Formula & Space group & System & lab value & Method & Remark & VBM depth below vacuum [eV] \\
\hline
Hg2PBr & No. 160 & (11-20)-oriented surface, 4.3 Å slab & - & PBE & - & 5.8 \\
ilmenite-type LiNbO3 & R-3 & (0001) surface, 18.9 Å film & - & optB88-vdW & - & 7.0 \\
ordered Sn0.5Ge0.5Se & No. 36 & (110)-oriented surface, 12.5 Å slab & - & PBE & - & 4.6 \\
ordered In0.5Al0.5N & No. 160 & (11-20)-oriented surface, 8.3 Å slab & - & PBE & - & 5.1 \\
zinc-blende ZnS & F-43m & (110) surface, 11.6 Å film & ionisation energy 7.5 eV ((110) face, photoemission) & PBE & - & 6.1 \\
MoSe2 (molybdenum(IV) selenide) & - & 2D slab, -1% in-plane biaxial strain & - & PBE & - & 5.3 \\
diamond-cubic germanium & - & (110)-oriented surface, 12.1 Å film with H-terminated surfaces & - & PBEsol & - & 4.3 \\
SnBiSbTe4 & R3m & sheet, 2 layers & - & rev-vdW-DF2 & doubtful & 5.0 \\
ordered GaTe0.5Se0.5 & No. 156 & 2D slab, thickness of 2 layers & - & PBE+D3(BJ) & doubtful & 5.5 \\
In3PAs2 & No. 156 & (11-20)-oriented surface, 8.6 Å slab & - & AM05 & - & 4.9 \\
rock-salt AgBr & Fm-3m & (001) surface, 14.6 Å film & AgBr (Fm-3m): ionisation energy 6 eV (p-type) & PBE & - & 5.4 \\
ordered Zn0.5Hg0.5S0.5Te0.5 & No. 160 & (11-20)-oriented surface, 4.3 Å slab & - & PBE+D3 & - & 5.5 \\
cubic dititanium carbide & - & (001)-oriented surface, 4.3 Å slab & - & PBEsol & - & 3.9 \\
ordered HfSe1.5S0.5 & - & 2D slab & - & vdW-DF-cx & - & 5.8 \\
rutile magnesium difluoride & - & (100)-oriented surface, 11.7 Å slab & - & HSE06@PBE & - & 11.4 \\
LaSO & No. 64 & (110)-oriented surface, 5.4 Å slab & - & PBE & - & 4.1 \\
ordered Hf0.8Zr0.2S2 & - & 2D slab & - & HSE06 & - & 6.9 \\
moganite (silicon(IV) oxide) & - & (001)-oriented surface, 3.4 Å slab & SiO2 (amorphous): ionisation energy 9.4 eV & r2SCAN & - & 8.8 \\
ordered In0.5Ga0.5P0.5As0.5 & No. 156 & (11-20)-oriented surface, 4.1 Å slab & - & r²SCAN+D3(BJ) & - & 5.8 \\
monoclinic GaAlO3 & C2/m & (100) surface, 11.8 Å film & - & PBEsol & - & 7.2 \\
GeO2 (germanium(IV) oxide) & No. 96 & (001)-oriented surface, 5.5 Å slab & - & PBE & - & 8.1 \\
β-Si3N4 & P63/m & (0001) surface, 7.3 Å film & - & PBEsol & - & 5.8 \\
Al3As2Sb & No. 156 & (11-20)-oriented surface, 6.2 Å slab & - & vdW-DF2 & - & 5.1 \\
2H-tungsten(IV) sulfide & No. 194 & 2D slab, thickness of 4 layers & WS2 (R3m): ionisation energy 5.74 eV (film, 1 layer) & rev-vdW-DF2 & - & 5.4 \\
vacancy-ordered double perovskite caesium hexachloroplumbate(IV) & No. 225 & (110)-oriented surface, 7.7 Å slab & - & HSE06@PBE & - & 8.3 \\
In4Se3 (tetraindium triselenide) & No. 58 & (110)-oriented surface, 9.3 Å slab & - & WC & - & 4.6 \\
Ga2NP & No. 156 & (11-20)-oriented surface, 3.5 Å slab & - & PBEsol+D3(BJ) & - & 5.4 \\
Hf2ZrS6 & - & neutral V_Zr in a sheet, 36 atoms/cell & - & PBEsol & - & 6.4 \\
rutile SnO2 & P42/mnm & (100) surface, 9.7 Å film & SnO2 (P42/mnm): ionisation energy 8.6 eV & HSE06@PBE & doubtful: the step to a band edge, which was taken from another method's bands, may not hold here & 9.3 \\
BaMgSi & P4/nmm & (100) surface, 6.9 Å film & - & r2SCAN & - & 3.1 \\
ZrTiO4 & Pmc21 & (110) surface, 3.6 Å film & - & PBE & - & 7.4 \\
Sb2Te3 (diantimony tritelluride) & No. 166 & 2D slab, thickness of 3 layers & - & HSE03 & - & 4.7 \\